First-principles data

With HSE06, we obtain for Mo₃SnSe₂Te₆ in P3m1, trigonal (remark: doubtful: it includes the strain energy of another functional's geometry) an E_f of -0.26 eV atom⁻¹.
With TASK, we obtain for CuAlTe2 in Pm an average electron effective mass of 0.48 m_0.
Calculations on C3S8 in P-1 (at 3 GPa) with r2SCAN+D3(BJ) yield a cell volume per atom of 17.8 Å3/atom. Experiment gives C3S8 (P-1) at ambient pressure a volume of 20.98 Å³/atom (diffraction).
Calculations on ordered Ga₀.₈Al₀.₂As₀.₄Sb₀.₆ in Imm2, orthorhombic (-2% biaxial strain in the (100) plane) with r2SCAN yield a cell volume per atom of 25.6 Å3/atom.